Calculated properties

crystal & space group & case & functional & remark & result & expt. \\
\hline
tetragonal SmIr$_2$Ge$_2$ & I4/mmm & - & HSE06 & - & density of electronic states g(E) within roughly 0.2 eV on either side of the Fermi level 0.339 states/eV per atom; spin polarisation of the electronic states near the Fermi level 38.95 %; highest spin moment of any atom 5.812 Bohr magnetons & - \\
tetragonal MgFePt$_2$ & P4/mmm & biaxially strained by -0.5% in the (001) plane & PBEsol & without LO-TO splitting & ω$_{max}$(Γ) 307 cm^-1 & - \\
orthorhombic Zn$_2$SnO$_4$ & Cmmm & - & r²SCAN-L & - & E$_{form}$ -1.64 eV per atom & - \\
monoclinic Cu$_2$Au$_2$Ag & C2/c & - & EAM (force field) & - & polycrystalline shear wave velocity 1.566 km s⁻¹; Debye temperature (elastic) 213.3 K & - \\
zincblende MgSe & F-43m & biaxially strained by +1.5% in the (001) plane & vdW-DF & - & strain-induced change in total energy 1.835 meV atom⁻¹; mean in-plane stress (negative in compression) 0.684 GPa & - \\
tetragonal HfZr$_5$Rh$_4$Cu$_2$ & I4mm & - & r²SCAN+rVV10 & - & volume 17.3 Å³/atom & - \\
tetragonal ordered Rb$_2$S$_{0.5}$Se$_{0.5}$ & P4/mmm & biaxially strained by +0.5% in the (001) plane & vdW-DF-cx & - & volume 40.4 Å³/atom & - \\
monoclinic Sn$_2$TiSe$_4$Te$_2$ & C2/m & P = 6 GPa & LDA & - & lowest optical-branch frequency at the BZ center (negative for an imaginary mode) 45.69 cm^-1 & - \\
trigonal MgAu$_2$ZnGa & P3m1 & - & vdW-DF2 & - & E$_{form}$ -0.32 eV per atom & - \\
YAg & Pm-3m & - & BLYP & - & volume 25.3 Å³/atom & volume = 23.70 Å³/atom (diffraction) \\
orthorhombic BaSrZr$_2$O$_6$ & Imm2 & - & HSE12 & - & calculated electronic band gap 5.50 eV & - \\
orthorhombic ordered Mg$_{0.5}$Zn$_{0.5}$S & Pmmn & - & r2SCAN & - & D$_{calc}$ 3.784 g/cm^3; mean NN distance 2.540 Å; lattice parameter a 3.629 Å; lattice parameter b 5.133 Å; lattice parameter c 7.247 Å; mean distance between the zinc site and the 6 closest atoms 2.546 Å & - \\
PbRuTeO6 & P312 & - & LDA & - & highest spin moment of any atom 1.357 Bohr magnetons & - \\
cubic Be$_3$ZnTe$_4$ & P-43m & - & r2SCAN & - & volume 24.1 Å³/atom & - \\
tetragonal LaZn$_2$P$_2$ & I4/mmm & - & HSEsol & - & density of electronic states g(E) within roughly 0.2 eV on either side of the Fermi level 0.222 states/eV per atom & - \\
KAlGeO4 & I-4 & - & PBEsol+D3(BJ) & - & directionally averaged hole effective mass (harmonic mean) 4.035 mₑ & - \\
Ba2SnO4 & Fddd & - & AM05 & - & calculated electronic band gap 2.61 eV & - \\
orthorhombic CaSn$_2$Se$_3$ & Immm & strained +2.25% in shear between [001] and [010] & r²SCAN+D3(BJ) & doubtful & long-wavelength index of refraction (isotropic average) 3.974 & - \\
trigonal GaAlPBi & P3m1 & - & vdW-DF3-opt2 & - & E$_{form}$ -0.14 eV per atom & - \\
trigonal MgCd$_2$SSe$_2$ & P3m1 & - & HSE06 & doubtful: it includes the strain energy of another functional's geometry & E$_{form}$ -0.87 eV per atom & - \\
trigonal Cd$_2$ZnS$_2$Te & P3m1 & - & PBEsol & - & volume 25.7 Å³/atom & - \\
triclinic WCoPtNi & P-1 & - & PBEsol & doubtful: it relaxed to a cell whose proportions differ from the given one's by over 8% & volume 12.7 Å³/atom & - \\
tetragonal SrCr$_2$C$_2$ & I4/mmm & - & HSE06 & - & c$_{13}$ 30.15 GPa; c$_{33}$ 141.1 GPa; c$_{44}$ 15.51 GPa; highest spin moment of any atom 2.267 Bohr magnetons; Hill-averaged Poisson ratio 0.265; speed of sound (longitudinal, polycrystalline) 5.745 km s⁻¹ & - \\
tetragonal Na$_2$BaSrAs$_2$ & P-4m2 & - & HSE06 & - & calculated electronic band gap 1.49 eV & - \\
tetragonal TiPtAuAg & I-4m2 & - & EAM (force field) & - & bulk modulus B 147 GPa & - \\
CsLi2AsBr6 & R-3 & - & HSE06 & - & calculated electronic band gap 3.92 eV & - \\
BaB2HfO6 & R-3c & - & r2SCAN & - & E$_{form}$ -3.21 eV per atom & - \\
L10 NiFe & - & strained +2.4% in shear between [001] and [100] & PBEsol & - & density of electronic states g(E) within roughly 0.2 eV on either side of the Fermi level 0.634 states/eV per atom; mean Fermi speed 4.493 10⁵ m/s; spin polarisation of the electronic states near the Fermi level -33.37 %; highest spin moment of any atom 2.609 Bohr magnetons; strain-induced change in total energy 2.891 meV atom⁻¹; τ$_{shear}$ 3.445 GPa & unstrained Fe0.5Ni0.5 (alloy, Fm-3m): ordered moment = 2.54 μB (single crystal, for Fe, 300 K, disordered, neutron scattering) \\
tetragonal LaPdZnGe$_2$ & I-4m2 & - & SCAN+rVV10 & - & density of electronic states g(E) within roughly 0.2 eV on either side of the Fermi level 0.239 states/eV per atom & - \\
LiAsN2 & I-42d & - & PET-MAD-S 1.6 (machine-learned potential) & - & lowest optical-branch frequency at the BZ center (negative for an imaginary mode) 288.2 cm^-1 & - \\
ZrRuSn & P-62m & on the lattice of ZrRuAl & HSE12 & - & density of electronic states g(E) within roughly 0.2 eV on either side of the Fermi level 0.347 states/eV per atom; spin polarisation of the electronic states near the Fermi level 6.59 %; highest spin moment of any atom 0.438 Bohr magnetons & - \\
wurtzite BAs & P63mc & +1% biaxial strain in the (10-10) plane, other dimensions held & HSE06 & - & calculated lowest direct band-gap energy E$_{dir}$ 2.916 eV & unstrained BAs (zinc blende, F-43m): smallest direct gap = 4.12 eV (300 K, spectroscopic ellipsometry) \\